First-principles data

Al3P2As in P3m1, +1.5% biaxial strain in the (10-10) plane / PET-MAD-S 1.6 (machine-learned potential) / energy difference ΔE with respect to the unstrained lattice 4.778 meV per atom / average in-plane normal stress (+ tensile, − compressive) 2.301 GPa
Hg$_2$SSe in Pmn2$_1$, #31 / Stillinger-Weber (force field) / energy relative to the ordered Cm structure -0.004 meV per atom
W$_3$ZrGeSi$_7$ in I4mm, #107 / PET-OMAD-S (machine-learned potential) / polycrystalline shear modulus in the Voigt-Reuss-Hill approximation 134.4 GPa / VRH Young's modulus 325.5 GPa / elastic stiffness coefficient c$_{11}$ 379.1 GPa / elastic stiffness coefficient c$_{12}$ 54.54 GPa / elastic stiffness coefficient c$_{13}$ 105.6 GPa / elastic stiffness coefficient c$_{33}$ 405.5 GPa
double perovskite Sr$_2$NiOsO$_6$ in I4/m, #87 / r2SCAN / largest on-site spin moment 1.730 μB
mercurous tungstate, free-standing 2D crystal / AM05 / theoretical minimum direct band gap 2.600 eV
CoAgBi$_4$ in P2$_1$/c, #14 / SevenNet-l3i5 (machine-learned potential) / polycrystalline shear modulus in the Voigt-Reuss-Hill approximation 6.43 GPa / VRH Young's modulus 18.47 GPa / VRH Poisson's ratio 0.436 / polycrystalline longitudinal sound velocity 2.296 km s⁻¹ / S-wave velocity of the polycrystalline material 0.774 km s⁻¹ / θ$_D$ from the mean sound velocity 88.65 K
RuCoPtNi in Pmmm, #47 / SevenNet-l3i5 (machine-learned potential) / cell volume per atom 12.8 Å³/atom
AlIn$_3$P$_4$ in P$\bar{4}$3m, #215 / optB88-vdW / conduction-band effective mass 0.10 m_0
In$_2$O$_2$Te in I4/mmm, #139, with the lattice vectors of Bi$_2$O$_2$Te / PBE / N(E) within ~0.2 eV of E$_F$ 0.464 states/eV per atom
InGaTe$_2$, free-standing 2D crystal / LDA / ionisation energy 5.59 eV
sodium chloride / r2SCAN / cell volume per atom 22.1 Å³/atom [experiment: volume 22.43 Å³/atom (298 K, diffraction)]
Ca$_2$TiSiO$_6$ in P4/mmm, #123, -2.25% strain along the [001] axis, no transverse cell relaxation / PBE / energy difference ΔE with respect to the unstrained lattice 6.111 meV per atom / applied uniaxial stress (σ > 0 for tension) -8.077 GPa
LuTa$_3$O$_9$ in P2$_1$/m, #11, -2.25% biaxial strain in (100), no Poisson relaxation / HSE06@PBE / theoretical bandgap energy 5.51 eV
Ga2TeSe in P3m1, P3m1 order with 17% unlike pairs / PBE+D3(BJ) / cell volume per atom 27.1 Å³/atom
Co$_3$Pd$_2$Ni$_3$ in Pm, #6, (001) plane strained biaxially by -1% / EAM (force field) / cell volume per atom 12.0 Å³/atom
CdCuW$_2$O$_8$ in P2, #3 / PBE+U / magnetization M 0.08 Bohr magnetons per atom
AgCrHfS$_4$ in P2/m, #10, uniaxially strained by +1.6% along [100] / r2SCAN / largest on-site spin moment 2.761 μB
MnZn2O3 in Cm / rigid-ion Morse (force field) / cell volume per atom 12.4 Å³/atom
germanium selenide, free-standing 2D crystal, with the lattice vectors of GeS / rVV10 (remark: doubtful: it relaxed to a cell whose proportions differ from the given one's by over 8%) / ionisation energy 4.29 eV
β-WB in Cmcm, -0.75% uniaxial strain along [001] / MACE-MPA-0 (machine-learned potential) / cell volume per atom 10.4 Å³/atom [experiment: unstrained WB (I41/amd): volume 10.27 Å³/atom (diffraction)]
LaTe2 in Pa-3 / PBE+D3(BJ) / cell volume per atom 37.9 Å³/atom [experiment: LaTe2 (P4/nmm): volume 31.74 Å³/atom (diffraction)]
Ba$_3$SnNb$_2$O$_9$ in P4/mmm, #123 / r2SCAN / formation energy from the elements -2.94 eV/atom
TaS2, sheet, +2% biaxial strain in its plane / PBEsol / lowest optical phonon frequency at Γ (imaginary shown as negative) 216.5 cm⁻¹
SbNbO4 in Pnna / PBE / compression modulus 72 GPa
rock-salt silver chloride in Fm$\bar{3}$m, #225, (001) plane strained biaxially by +1% / LDA / conduction-band effective mass 0.25 m_0 [experiment: unstrained AgCl (Fm-3m): electron mass 0.43 m_e]
Fe2PCl in P4mm / rev-vdW-DF2 (remark: doubtful) / mass per unit volume 4.587 g/cc / mean distance to the closest neighbouring atom 2.186 Å / cell parameter a 3.610 Å / unit-cell edge length c 4.948 Å / mean bond length between the Fe site and its 4 nearest neighbours 2.187 Å
AlB3N4 in Pmm2 / LDA / cell volume per atom 9.7 Å³/atom
α-cristobalite silica, (100) plane strained biaxially by +2% / PBEsol / energy difference ΔE with respect to the unstrained lattice 0.751 meV per atom / average in-plane normal stress (+ tensile, − compressive) 0.739 GPa
B$_2$NAs in Cmm2, #35 / GW (G₀W₀@PBE) / theoretical bandgap energy 1.21 eV
SnSi$_2$O$_6$ in C222, #21, with the lattice vectors of GeSi$_2$O$_6$ / r2SCAN / conduction-band effective mass 0.62 m_0
GeSi$_2$ in P3m1, #156 / PET-OMat-S (machine-learned potential) (remark: without LO-TO splitting) / ω$_{max}$(Γ) 477 cm⁻¹
H$_2$YGaO$_4$ in Pm, #6, (001) plane strained biaxially by -3% / GLLB-SC / direction-averaged hole mass m$_h$ (harmonic mean) 1.973 m_0